Calculated properties

With HSE06, we obtain for trigonal Ag2 Br1 Cl2 Li1 (space group P3m1) ((0001) biaxial strain, ε = +3%) a calculated Eg (direct) of 3.240 eV.

In the lab, unstrained SiO2 (P42/mnm) shows an optical gap of 8.75 eV (single crystal, 290 K, optical absorption threshold). With HSE06@PBE, we obtain for orthorhombic tridymite (SiO2) (space group C222_1) ((001) biaxial strain, ε = -2.4%) a calculated Eg (direct) of 7.460 eV.